Calculated properties

## Ga4Co3Mn (P4/mmm)
PET-OMat-S (machine-learned potential) results
atomic volume: 12.3 Å^3/atom

## FePtNiCu (I-4m2)
MS1 results
atomic volume: 12.2 Å^3/atom

## W2BC2 (Imm2)
PBEsol results
atomic volume: 9.2 Å^3/atom

## ordered Zn0.5Cd0.5CN2 (P-3m1), 3 + 3 superlattice
rVV10 results
atomic volume: 12.3 Å^3/atom

## RbAuC2 (P42/mmc)
PBEsol results
atomic volume: 26.4 Å^3/atom

## MgAl2Se2S2 (C2), 1 + 1 superlattice
r2SCAN results
atomic volume: 23.7 Å^3/atom

## Zn2NiCoSc2 (Pmma), 2 + 2 superlattice
MACE-MPA-0 (machine-learned potential) results
atomic volume: 15.0 Å^3/atom

## InCuAuNi (P42/mmc)
r2SCAN results
atomic volume: 14.8 Å^3/atom

## RhV2 (C2/m)
HISS results
atomic volume: 13.1 Å^3/atom

## In2Cu2PtPdZr2 (P-4m2), 1 + 1 superlattice
MACE-MPA-0 (machine-learned potential) results
atomic volume: 17.7 Å^3/atom

## HfCs2F4Br2 (C2/m)
PET-MAD-S 1.6+D3(BJ) (machine-learned potential) results
remark: doubtful: it relaxed to a cell whose proportions differ from the given one's by over 8%
atomic volume: 26.2 Å^3/atom

## NbMoW6 (Pmmm), 1 + 1 superlattice
PBEsol results
atomic volume: 15.8 Å^3/atom

## YNi2Sb (P63/mmc)
PET-OMat-S (machine-learned potential) results
atomic volume: 17.7 Å^3/atom

## SnZrO4 (P-4m2), 1 + 1 superlattice
PBEsol results
atomic volume: 11.4 Å^3/atom

## ZnMgC3 (P2/c), 2 + 2 superlattice
vdW-DF2 results
atomic volume: 13.1 Å^3/atom

## purple plague (AuAl2) (Fm-3m)
vdW-DF3-opt2 results
atomic volume: 18.4 Å^3/atom
experimental value: volume = 18.00 Å³/atom (diffraction)

## GaAuCuLaGe (Imm2), 1 + 1 superlattice
PET-MAD-S 1.6 (machine-learned potential) results
atomic volume: 19.3 Å^3/atom

## B1 zirconium carbide
PBEsol results
atomic volume: 12.7 Å^3/atom
experimental value: volume = 12.98 Å³/atom (298 K, diffraction)

## In2SeSH2 (P1), 1 + 1 superlattice
rev-vdW-DF2 results
atomic volume: 24.1 Å^3/atom

## PtNiPd2Si2 (P21/m), 4 + 4 superlattice
MACE-MPA-0 (machine-learned potential) results
atomic volume: 14.1 Å^3/atom

## Ni3PdCo2 (P3m1)
PET-OMat-S (machine-learned potential) results
atomic volume: 11.7 Å^3/atom

## BiK2RbCs3As (P3m1), 1 + 1 superlattice
PET-OMAD-S (machine-learned potential) results
atomic volume: 45.9 Å^3/atom

## Ti2W2Co2CuAg (Pm), 2 + 2 superlattice
r2SCAN results
atomic volume: 14.1 Å^3/atom

## CdTeSe2 (C2/m)
PBEsol results
atomic volume: 25.6 Å^3/atom